First-principles data

rock-salt LaTe (Fm-3m) / DFT (r2SCAN) / volume: 34.2 Å³ per atom [experimental value: volume = 33.32 Å³/atom (diffraction)]
LaScO3 (P-6m2) / vdW-DF-C09 / volume: 18.5 Å³ per atom [experimental value: LaScO3 (Pnma): volume = 13.31 Å³/atom (diffraction)]
wurtzite HgSe / DFT (PBE) / volume: 30.8 Å³ per atom [experimental value: HgSe (F-43m): volume = 28.07 Å³/atom (diffraction)]
titanium sulfide (TiS) (P-6m2) / r2SCAN+rVV10 / volume: 14.8 Å³ per atom [experimental value: TiS (R-3m): volume = 14.86 Å³/atom (diffraction)]
ordered Zr0.5Ti0.5C (P4/mmm) / DFT (PBEsol) / volume: 11.4 Å³ per atom
alpha-Sn (Fd-3m), -2% uniaxial strain along [111] / GFN1-xTB (tight binding) / volume: 34.2 Å³ per atom [experimental value: unstrained Sn (Fd-3m): volume = 34.19 Å³/atom (diffraction)]
cubic BaF2 (Fm-3m), -3% biaxial strain in the (111) plane / DFT (PBEsol) / volume: 18.9 Å³ per atom [experimental value: unstrained BaF2 (Fm-3m): volume = 19.86 Å³/atom (diffraction)]
B4 MgSe / DFT (PBE) / volume: 27.5 Å³ per atom
B2 PdMg / DFT (LDA) / volume: 15.1 Å³ per atom [experimental value: volume = 15.19 Å³/atom (diffraction)]
titanium niobium carbide (TiNbC2) (P4/mmm) / DFT (PBEsol) / volume: 10.5 Å³ per atom
ordered Ge0.5Si0.5C (R3m) / GFN1-xTB (tight binding) / volume: 12.2 Å³ per atom
full-Heusler ScAu2Al / DFT (r2SCAN) / volume: 17.6 Å³ per atom
Hg2STe (P-4m2) / SCAN / volume: 29.9 Å³ per atom
perovskite KZnF3 (Pm-3m) / DFT (r2SCAN) / volume: 13.3 Å³ per atom [experimental value: volume = 13.29 Å³/atom (diffraction)]
LaPt2B2C (I4/mmm) / BLYP / volume: 14.3 Å³ per atom
GaBP2 (P3m1), +3% biaxial strain in the (0001) plane / MS2 / volume: 16.8 Å³ per atom